Q: What does PBEsol give for SnGe2Se3 [I4/mmm] (remark: without LO-TO splitting)?
A: The top zone-centre optical mode is 142 cm⁻¹.

Task: estimate the MACE-MPA-0 (machine-learned potential) result for Sr₂RuTaO₆ [P4/mmm, no. 123] (remark: without LO-TO splitting).
Answer: top zone-centre optical mode 657 cm⁻¹

In experiments on BaMoO4 (I41/a), the highest zone-centre phonon is 892 cm⁻¹ (spontaneous Raman).
Q: What does PBEsol give for scheelite-type BaMoO₄ (remark: without LO-TO splitting)?
A: The top zone-centre optical mode is 886 cm⁻¹.

In experiments on ZnTe (zinc blende, F-43m), the highest zone-centre phonon is 177 cm⁻¹ (single crystal, 300 K, off-resonance Raman).
Q: What does PBEsol give for rock salt ZnTe [Fm3̄m, no. 225] (remark: without LO-TO splitting)?
A: The top zone-centre optical mode is 91 cm⁻¹.

Q: What does r2SCAN give for a sheet of VS2 (+3% biaxial strain in its plane) (remark: without LO-TO splitting)?
A: The top zone-centre optical mode is 420 cm⁻¹.

Task: estimate the PET-MAD-S 1.6 (machine-learned potential) result for BaHgF₄ [R3̄m, no. 166] (remark: without LO-TO splitting).
Answer: top zone-centre optical mode 313 cm⁻¹

Q: What does PET-OMAD-S (machine-learned potential) give for YGaAlN₃ [C2/m, no. 12] (remark: without LO-TO splitting)?
A: The top zone-centre optical mode is 788 cm⁻¹.

Q: What does MACE-MPA-0 (machine-learned potential) give for NbV [Cmmm] (+2.25% shear strain between [100] and [001]) (remark: without LO-TO splitting)?
A: The top zone-centre optical mode is 194 cm⁻¹.

Q: What does PBEsol give for BaCl₂ [Pnma, no. 62] (under biaxial strain of -3.6% in the (001) plane, other dimensions fixed) (remark: without LO-TO splitting)?
A: The top zone-centre optical mode is 224 cm⁻¹.

Q: What does PBEsol give for ScAlN2 [C2/m] (+1.6% biaxial strain in the (010) plane) (remark: without LO-TO splitting)?
A: The top zone-centre optical mode is 689 cm⁻¹.

Q: What does MACE-MPA-0 (machine-learned potential) give for CuAl5 [Amm2] (remark: without LO-TO splitting)?
A: The top zone-centre optical mode is 286 cm⁻¹.

Q: What does PET-OMat-S (machine-learned potential) give for CoNiSi₄ [P4/mmm, no. 123] (remark: without LO-TO splitting)?
A: The top zone-centre optical mode is 381 cm⁻¹.

Task: estimate the PET-OMAD-S (machine-learned potential) result for ZrVRe [Imma] (remark: without LO-TO splitting).
Answer: top zone-centre optical mode 325 cm⁻¹

Q: What does PET-OMat-S (machine-learned potential) give for Zr₂IrRuNi₂Si₄ [C222, no. 21] (remark: without LO-TO splitting)?
A: The top zone-centre optical mode is 499 cm⁻¹.

When Cs2SnCl6 (Fm-3m) is measured, the highest zone-centre phonon is 308 cm⁻¹ (vacancy-ordered double perovskite, powder, Raman spectroscopy).
Task: estimate the PET-OMAD-S+D3(BJ) (machine-learned potential) result for vacancy-ordered double perovskite Cs₂SnCl₆ (remark: without LO-TO splitting).
Answer: top zone-centre optical mode 300 cm⁻¹

Task: estimate the PBEsol result for BaSrTi₂O₆ [R3m, no. 160] (remark: without LO-TO splitting).
Answer: top zone-centre optical mode 793 cm⁻¹

Q: What does PET-MAD-S 1.6+D3(BJ) (machine-learned potential) give for MgZnPF [P-6m2] (remark: without LO-TO splitting)?
A: The top zone-centre optical mode is 404 cm⁻¹.

Task: estimate the PET-OMAD-S (machine-learned potential) result for ordered NbAs₀.₂₅P₀.₇₅ [C2, no. 5] (remark: without LO-TO splitting).
Answer: top zone-centre optical mode 381 cm⁻¹

Q: What does PET-OMat-S (machine-learned potential) give for Ga₂AlAs₃ [Imm2, no. 44] (+1.5% equibiaxial strain in (001)) (remark: without LO-TO splitting)?
A: The top zone-centre optical mode is 337 cm⁻¹.

Task: estimate the PBE result for TiSi2O6 [C2] (-1.5% biaxial strain in the (001) plane) (remark: without LO-TO splitting).
Answer: top zone-centre optical mode 1080 cm⁻¹

Q: What does PBE give for KYS₂ [R3̄m, no. 166] (uniaxially strained by +3% along [11̄00]) (remark: without LO-TO splitting)?
A: The top zone-centre optical mode is 259 cm⁻¹.

In experiments on unstrained HfO2 (monoclinic, P21/c), the highest zone-centre phonon is 774 cm⁻¹ (highest Raman-active mode, Raman spectroscopy).
Q: What does PBEsol give for tetragonal HfO₂ (+2% equibiaxial strain in (110)) (remark: without LO-TO splitting)?
A: The top zone-centre optical mode is 662 cm⁻¹.

Q: What does PBE give for YScO₃ [R32, no. 155] (remark: without LO-TO splitting)?
A: The top zone-centre optical mode is 589 cm⁻¹.

Q: What does LDA give for NaBSe₂ [P3m1, no. 156] (remark: without LO-TO splitting)?
A: The top zone-centre optical mode is 788 cm⁻¹.